First-principles data

When ordered In0.5Ga0.5S0.5Te0.5 (No. 164) is calculated with DFT-LDA, the volume is 26.6 Å³/atom.

We ran DFT-LDA on SnCdS2 (P4/mmm) and found that its volume is 21.0 Å³/atom.

When MgSe2 (No. 12) is calculated with PET-MAD-S 1.6 (machine-learned potential), the volume is 24.5 Å³/atom.

In experiments on BeO (P63mc), the volume is 6.90 Å³/atom (diffraction). When wurtzite beryllium oxide is calculated with DFT-LDA, the volume is 6.8 Å³/atom.